Calculated properties

We ran r2SCAN on Zr8CO3 (space group C2/m) and found that its modulus of elasticity in shear is 89 GPa and its modulus of elasticity is 225 GPa.

When Chevrel-phase Mo3S4 is calculated with r2SCAN+rVV10, the modulus of elasticity in shear is 31 GPa and the modulus of elasticity is 82 GPa.

We ran r2SCAN+rVV10 on Hg8MoAs7P8 (space group P1) and found that its modulus of elasticity in shear is 11 GPa and its modulus of elasticity is 29 GPa.

We ran r2SCAN on HfB (space group R-3m) and found that its modulus of elasticity in shear is 117 GPa and its modulus of elasticity is 289 GPa.

When NiAs-type ScTe (space group P6_3/mmc) is calculated with PBEsol, the modulus of elasticity in shear is 38 GPa and the modulus of elasticity is 96 GPa.

When Pr3GeCl3 (space group I4_132) is calculated with r2SCAN+rVV10, the modulus of elasticity in shear is 21 GPa and the modulus of elasticity is 54 GPa.

When KSnO2 (space group P-1) is calculated with r2SCAN+rVV10, the modulus of elasticity in shear is 23 GPa and the modulus of elasticity is 58 GPa.

When CoPtO2 (space group R-3m) is calculated with r2SCAN+rVV10, the modulus of elasticity in shear is 119 GPa and the modulus of elasticity is 311 GPa.

We ran r2SCAN on AlNi2Er2 (space group Immm) and found that its modulus of elasticity in shear is 41 GPa and its modulus of elasticity is 110 GPa.

We ran r2SCAN+rVV10 on BiYbLi (space group Pnma) and found that its modulus of elasticity in shear is 29 GPa and its modulus of elasticity is 69 GPa.

When Sc2SiTe (space group R-3m) is calculated with r2SCAN+rVV10, the modulus of elasticity in shear is 45 GPa and the modulus of elasticity is 112 GPa.

We ran r2SCAN on Ti5Hg2C3 (space group R-3m) and found that its modulus of elasticity in shear is 91 GPa and its modulus of elasticity is 228 GPa.

We ran r2SCAN on Ru3Ni4 (space group I4/mmm) and found that its modulus of elasticity in shear is 133 GPa and its modulus of elasticity is 339 GPa.

When Hf2ScSb (space group I-4) is calculated with r2SCAN, the modulus of elasticity in shear is 52 GPa and the modulus of elasticity is 133 GPa.

We ran r2SCAN on Ca2GaTaO6 (space group P21/m) and found that its modulus of elasticity in shear is 96 GPa and its modulus of elasticity is 244 GPa.

We ran r2SCAN+rVV10 on Sc6BiSe5 (space group C2/m) and found that its modulus of elasticity in shear is 45 GPa and its modulus of elasticity is 115 GPa.

We ran r2SCAN on Nb15MgC8 (space group Cm) (nonmagnetic calculation) and found that its modulus of elasticity in shear is 75.6 GPa and its modulus of elasticity is 203 GPa.

We ran r2SCAN on VNi6Al (space group P63/mmc) and found that its modulus of elasticity in shear is 109 GPa and its modulus of elasticity is 282 GPa.

We ran r2SCAN+rVV10 on pyrochlore Ir2Ca2O7 and found that its modulus of elasticity in shear is 90 GPa and its modulus of elasticity is 231 GPa.

When WMnMg2O6 (space group P-1) is calculated with r2SCAN+U, the modulus of elasticity in shear is 62 GPa and the modulus of elasticity is 162 GPa.

We ran r2SCAN+rVV10 on LiBiSn3Te5 (space group R3m) and found that its modulus of elasticity in shear is 21 GPa and its modulus of elasticity is 52 GPa.

When Ba2Ca3Al5Si5 (space group P-6m2) is calculated with r2SCAN, the modulus of elasticity in shear is 42 GPa and the modulus of elasticity is 100 GPa.

When NiAg24P23S24 (space group Cm) is calculated with r2SCAN, the modulus of elasticity in shear is 17 GPa and the modulus of elasticity is 46 GPa.

When ZrGe (space group Cmcm) is calculated with r2SCAN, the modulus of elasticity in shear is 72 GPa and the modulus of elasticity is 182 GPa.

We ran r2SCAN on SrSc2O (space group R-3m) and found that its modulus of elasticity in shear is 23 GPa and its modulus of elasticity is 60 GPa.

We ran r2SCAN on ZrPdSb (space group Pnma) and found that its modulus of elasticity in shear is 35 GPa and its modulus of elasticity is 97 GPa.

We ran r2SCAN on Sc2Y2Ge2O (space group I4/mmm) and found that its modulus of elasticity in shear is 64.3 GPa and its modulus of elasticity is 159 GPa.

Experiment gives Os (P63/mmc) a shear modulus of 275.2 GPa (single crystal, Hill average of measured single-crystal constants) and a Young's modulus of 675.2 GPa (single crystal, Hill average of measured single-crystal constants). When fcc Os is calculated with r2SCAN, the modulus of elasticity in shear is 254 GPa and the modulus of elasticity is 634 GPa.

We ran r2SCAN on ZnBePtRh (space group F-43m) and found that its modulus of elasticity in shear is 86 GPa and its modulus of elasticity is 227 GPa.

When Sc2Zr3C4 (space group C2/m) is calculated with r2SCAN, the modulus of elasticity in shear is 118 GPa and the modulus of elasticity is 284 GPa.

We ran r2SCAN on Zn2Sn2Sb3P (space group C2) and found that its modulus of elasticity in shear is 30 GPa and its modulus of elasticity is 76 GPa.

When Ti5ZrC3 (space group C2/m) is calculated with PBEsol, the modulus of elasticity in shear is 101 GPa and the modulus of elasticity is 258 GPa.